{"compound": "hexagonal Zr3InN2", "space_group": "P6_3/mmc", "system": "at a pressure of 16 GPa", "method": "r²SCAN", "mean atomic volume [Å³ per atom]": 14}
{"compound": "hexagonal CsAcTe2", "space_group": "P6_3/mmc", "method": "SCAN+rVV10", "mean atomic volume [Å³ per atom]": 46}
{"compound": "Cu2CdGeSe2Te2", "space_group": "C2", "system": "-1.6% biaxial strain in the (010) plane", "method": "GGA-PBEsol", "mean atomic volume [Å³ per atom]": 25}
{"compound": "orthorhombic MoRh2Pt", "space_group": "Pmm2", "system": "uniaxially strained by +1.5% along [010]", "method": "MACE-MPA-0 (machine-learned potential)", "mean atomic volume [Å³ per atom]": 15}
{"compound": "Au2In2Sb", "space_group": "P-3m1", "system": "+1% biaxial strain in the (0001) plane", "method": "SevenNet-0 (machine-learned potential)", "mean atomic volume [Å³ per atom]": 25}
{"compound": "monoclinic Pd4AuIn", "space_group": "C2/m", "system": "under biaxial strain of -0.8% in the (001) plane", "method": "r²SCAN", "mean atomic volume [Å³ per atom]": 16}
{"compound": "monoclinic C8H10N2", "space_group": "P2_1/c", "system": "at a pressure of 8 GPa", "experiment": "C8H10N2 (P21/c) at ambient pressure: volume 9.35 Å³/atom (295 K, diffraction)", "method": "r2SCAN+D3(BJ)", "mean atomic volume [Å³ per atom]": 7}
{"compound": "monoclinic KTlO", "space_group": "C2/m", "experiment": "volume 23.41 Å³/atom (diffraction)", "method": "PET-OMat-S (machine-learned potential)", "mean atomic volume [Å³ per atom]": 25}
{"compound": "orthorhombic AgC4P3", "space_group": "Ima2", "method": "rev-vdW-DF2", "mean atomic volume [Å³ per atom]": 20}
{"compound": "orthorhombic Ti3VO8", "space_group": "C222", "system": "under biaxial strain of -0.75% in the (100) plane", "method": "PET-OMat-S (machine-learned potential)", "mean atomic volume [Å³ per atom]": 12}
{"compound": "ScGe3BiTe6", "space_group": "R3m", "system": "at 6 GPa", "method": "r2SCAN+rVV10", "mean atomic volume [Å³ per atom]": 26}
{"compound": "monoclinic Bi2RuCoO6", "space_group": "C2/m", "method": "GGA-PBEsol", "mean atomic volume [Å³ per atom]": 12}
{"compound": "hexagonal ScAgNiGa", "space_group": "P6_3mc", "method": "GGA-PBEsol", "mean atomic volume [Å³ per atom]": 16}
{"compound": "TiPd2Au4", "space_group": "C2/m", "method": "BEEF-vdW", "mean atomic volume [Å³ per atom]": 17}
{"compound": "orthorhombic Cd4SSe2Te", "space_group": "Amm2", "method": "Stillinger-Weber (force field)", "mean atomic volume [Å³ per atom]": 28}
{"compound": "SrCd6As2", "space_group": "P4/mmm", "system": "at 3 GPa", "method": "r²SCAN", "mean atomic volume [Å³ per atom]": 22}
{"compound": "Pb4SeSTe2", "space_group": "I-4", "method": "SevenNet-l3i5 (machine-learned potential)", "mean atomic volume [Å³ per atom]": 44}
{"compound": "LaAlO", "space_group": "P4/nmm", "method": "GGA-PBEsol", "mean atomic volume [Å³ per atom]": 22}
{"compound": "orthorhombic Ag2GeSSe2", "space_group": "Cmc2_1", "method": "r²SCAN", "mean atomic volume [Å³ per atom]": 24}
{"compound": "tetragonal Ta4PdCu", "space_group": "P4/mmm", "method": "vdW-DF3-opt1", "mean atomic volume [Å³ per atom]": 16}
{"compound": "orthorhombic YWO4", "space_group": "Cmmm", "system": "under biaxial strain of +3% in the (010) plane", "method": "GGA-PBEsol", "mean atomic volume [Å³ per atom]": 13}
{"compound": "orthorhombic CuZn2AlTe4", "space_group": "Fmm2", "method": "GGA-PBEsol", "mean atomic volume [Å³ per atom]": 27}
{"compound": "orthorhombic CePdIn2", "space_group": "Cmcm", "method": "GGA-PBEsol", "mean atomic volume [Å³ per atom]": 22}
{"compound": "trigonal Fe2Pd", "space_group": "P-3m1", "method": "HSE12", "mean atomic volume [Å³ per atom]": 14}